Task: estimate the DFT (PBEsol) result for KFeCl<sub>4</sub> (potassium tetrachloroferrate(III)) (space group P2<sub>1</sub>/c, monoclinic) (FM).
Answer: heat of formation -1.2 eV/atom

Q: What does MACE-MPA-0 (machine-learned potential) give for Al<sub>2</sub>O<sub>6</sub>SnSr (space group P4/mmm, tetragonal)?
A: The B<sub>0</sub> is 165 GPa.

Q: What does TASK give for HfTiPt2S8 (space group C2/m)?
A: The electron effective mass is 0.49 m₀.

Q: What does optB86b-vdW give for ordered Ba<sub>0.5</sub>Sr<sub>0.5</sub>TiO<sub>3</sub> (space group I4mm, tetragonal) (remark: doubtful)?
A: The hole effective mass (harmonic mean over directions) is 1.230 m₀.

Q: What does AM05 give for Ru2IrNi (space group Pmm2) (remark: doubtful: it includes the strain energy of another functional's geometry)?
A: The heat of formation is 0.1 eV/atom.

Task: estimate the DFT (PBE) result for Mg5S2Se3 (space group I-4m2).
Answer: elastic stiffness coefficient c<sub>33</sub> 61.46 GPa, elastic stiffness coefficient c<sub>44</sub> 25.53 GPa, Hill-averaged Poisson ratio 0.341, polycrystalline longitudinal elastic wave velocity v<sub>l</sub> 5.118 km/s, v<sub>t</sub> (polycrystal) 2.516 km/s and θ<sub>D</sub> from the mean sound velocity 286.5 K

Task: estimate the rSCAN result for ordered Cd<sub>0.5</sub>Mg<sub>0.5</sub>S<sub>0.5</sub>Se<sub>0.5</sub> (space group P3m1, trigonal).
Answer: calculated E<sub>g</sub>^dir 1.752 eV

Q: What does DFT (PBEsol) give for Al<sub>2</sub>As<sub>5</sub>In<sub>4</sub>Sb (space group P1, triclinic) (remark: doubtful: it relaxed to a cell whose proportions differ from the given one's by over 8%; without LO-TO splitting)?
A: The highest optical phonon frequency at Γ is 320 cm^-1.

Q: What does PET-OMat-S (machine-learned potential) give for CoMnNi<sub>5</sub>Pd (space group Pmm2, orthorhombic)?
A: The heat of formation is 0.0 eV/atom.

Q: What does MACE-MPA-0 (machine-learned potential) give for As<sub>2</sub>AuCu<sub>3</sub> (space group P-4m2, tetragonal)?
A: The Voigt–Reuss–Hill shear modulus is 13.90 GPa, the aggregate Young's modulus Y (VRH) is 39.92 GPa, the elastic stiffness coefficient c<sub>11</sub> is 111.3 GPa, the elastic stiffness coefficient c<sub>12</sub> is 100.4 GPa, the elastic stiffness coefficient c<sub>13</sub> is 94.55 GPa and the elastic stiffness coefficient c<sub>33</sub> is 135.3 GPa.

Task: estimate the DFT (PBE) result for O<sub>6</sub>SiTi<sub>2</sub> (space group C2, monoclinic) (remark: doubtful).
Answer: electron effective mass 1.74 m₀

As measured, FeCoPtNi (alloy, Fm-3m) at ambient pressure has a saturation moment per atom of 1.452 μB (50 K, isothermal magnetization).
Q: What does WC give for FeCoPtNi (space group Pmmm) (at 3 GPa)?
A: The net spin moment is 1.4 μ_B/atom.

Q: What does DFT (r2SCAN) give for Pt2Zn3 (space group P63/mmc) (on the lattice of Pt2Sn3)?
A: The electronic density of states near the Fermi level (within about 0.2 eV) is 0.373 states/eV per atom.

Q: What does DFT (r2SCAN) give for ordered ZrTa<sub>0.5</sub>Nb<sub>0.5</sub>Si<sub>2</sub> (space group P2/m, monoclinic) ((100) biaxial strain, ε = -2%)?
A: The electronic density of states near the Fermi level (within about 0.2 eV) is 0.528 states/eV per atom, the E(ε) − E(0) is 6.886 meV atom⁻¹ and the mean in-plane stress σ<sub>∥</sub> (positive = tensile) is -3.163 GPa.

Task: estimate the DFT (PBE) result for InGa3AlN5 (space group Cm) (+2% uniaxial strain along [100]).
Answer: atomic volume 12 Å^3/atom

Q: What does WC give for L12 Pd<sub>3</sub>Pt (in the unit cell of Pd<sub>3</sub>Fe)?
A: The electronic density of states near the Fermi level (within about 0.2 eV) is 1.873 states/eV per atom and the average Fermi velocity is 2.823 10⁵ m/s.

Task: estimate the DFT (r2SCAN) result for Hf<sub>3</sub>MoN<sub>6</sub>Ti<sub>2</sub> (space group Pm, monoclinic) (remark: doubtful: it includes the strain energy of another functional's geometry).
Answer: heat of formation -1.7 eV/atom

Q: What does SevenNet-0+D3(BJ) (machine-learned potential) give for ordered In<sub>0.5</sub>Ga<sub>0.5</sub>S<sub>0.5</sub>Se<sub>0.5</sub> (space group P-6m2, hexagonal) (uniaxially strained by -3% along [0001], zero transverse strain)?
A: The E(ε) − E(0) is 2.996 meV atom⁻¹ and the tension-positive uniaxial stress is -1.378 GPa.

Q: What does DFT (PBEsol) give for Si<sub>4</sub>Ti<sub>3</sub>W (space group Pmm2, orthorhombic) (uniaxially strained by -1.5% along [001], zero transverse strain)?
A: The E(ε) − E(0) is 2.312 meV atom⁻¹ and the tension-positive uniaxial stress is -3.340 GPa.

Task: estimate the DFT (r2SCAN) result for TiSi2-type Al<sub>2</sub>Ru (ε_[100] = -2%, uniaxial).
Answer: atomic volume 14 Å^3/atom

Q: What does DFT (PBEsol) give for Au<sub>2</sub>CdSn (space group F-43m, cubic) (in the unit cell of CdZn<sub>2</sub>Sn)?
A: The average Fermi velocity is 11.38 10⁵ m/s.

Task: estimate the PBEsol+D3 result for MgSe<sub>2</sub>Sr (space group R-3m, rhombohedral) ((0001) biaxial strain, ε = +0.75%) (remark: without LO-TO splitting).
Answer: highest optical phonon frequency at Γ 259 cm^-1

Task: estimate the DFT (PBEsol) result for orthorhombic perovskite rubidium niobate.
Answer: θ<sub>D</sub> from the mean sound velocity 424.1 K

Q: What does DFT (PBE) give for ordered Ga<sub>0.5</sub>Al<sub>0.5</sub>P (space group R3m, rhombohedral)?
A: The lattice parameter a is 3.893 Å, the c lattice constant is 19.07 Å, the ρ is 3.157 g/cm3 and the average nearest-neighbour interatomic distance is 2.382 Å.

Task: estimate the DFT (r2SCAN) result for Heusler CuNi<sub>2</sub>Sn.
Answer: electronic density of states near the Fermi level (within about 0.4 eV) 0.557 states/eV per atom

Task: estimate the DFT (PBEsol) result for CoIr<sub>3</sub> (space group Cmmm, orthorhombic) ((001) biaxial strain, ε = +2.25%).
Answer: longest Co–X distance (X = first-shell neighbor) 2.714 Å and relative change in the (001) interplanar spacing -1.116 %

Q: What does MACE-MPA-0 (machine-learned potential) give for MoNbW<sub>2</sub> (space group Pm, monoclinic) (at 6 GPa)?
A: The atomic volume is 16 Å^3/atom.

Task: estimate the DFT (r2SCAN) result for ZnGeN2 (space group R-3m) (+1.5% biaxial strain in the (10-10) plane).
Answer: electron effective mass 0.32 m₀

Task: estimate the PET-OMat-S (machine-learned potential) result for Zn6SeS2Te3 (space group P31m) (+1.6% biaxial strain in the (0001) plane, other dimensions held).
Answer: E(ε) − E(0) 4.801 meV atom⁻¹ and mean in-plane stress σ<sub>∥</sub> (positive = tensile) 1.811 GPa

Q: What does DFT (r2SCAN) give for Sr3Ti2SnO9 (space group P4/mmm)?
A: The lattice parameter a is 3.972 Å, the c lattice constant is 11.88 Å, the ρ is 5.507 g/cm3 and the average nearest-neighbour interatomic distance is 2.125 Å.

Task: estimate the DFT (PBE) result for B<sub>2</sub>Co<sub>5</sub>CrTa<sub>2</sub> (space group P4/mbm, tetragonal).
Answer: lattice parameter a 8.475 Å and c lattice constant 3.059 Å

Task: estimate the DFT (PBEsol) result for TaNbP2 (space group Pmm2) (-1% uniaxial strain along [010]).
Answer: lattice parameter a 3.327 Å, lattice parameter b 3.283 Å, c lattice constant 11.31 Å, ρ 9.026 g/cm3, average nearest-neighbour interatomic distance 2.512 Å and shortest bond length from Nb to its first coordination sphere 2.509 Å